{"compound": "In2ZnAg", "space_group": "Amm2", "method": "PET-OMat-S (machine-learned potential)", "frequency of the lowest Γ-point optical mode (negative values denote imaginary frequencies) [cm-1]": 59.09}
{"compound": "Al7GaN4P4", "space_group": "R3m", "method": "PET-OMAD-S (machine-learned potential)", "mean atomic volume [Å³/atom]": 15.0}
{"compound": "LaAg2Si2", "space_group": "P4/mmm", "method": "SCAN+rVV10", "DOS near EF (about ±0.2 eV) [states/eV per atom]": 0.395}
{"compound": "CdZn2Mg2S5", "space_group": "Cm", "method": "DFT (LDA)", "remark": "doubtful: it includes the strain energy of another functional's geometry", "heat of formation [eV atom⁻¹]": -1.08}
{"compound": "InLiRbCsH6", "space_group": "P3m1", "method": "DD-r²SCANH", "theoretical smallest direct gap [eV]": 4.011}
{"compound": "V2CdZnCu2O8", "space_group": "C2/m", "method": "hybrid DFT (HSE06)", "remark": "doubtful: it includes the strain energy of another functional's geometry", "enthalpy of mixing ΔH_mix from the Cmcm end members CuCdVO4 and CuZnVO4 [meV/atom]": 1.527}
{"compound": "Co3ScB2", "space_group": "P6/mmm", "system": "[11-20] axis strained uniaxially by +2%", "method": "MACE-MPA-0 (machine-learned potential)", "mean atomic volume [Å³/atom]": 10.2, "experiment": "unstrained Co3ScB2 (P6/mmm): volume 10.23 Å³/atom (diffraction)"}
{"compound": "BaSiO3", "space_group": "R-3m", "system": "[1-100] axis strained uniaxially by -4.5%", "method": "M05-2X", "theoretical Eg [eV]": 9.37}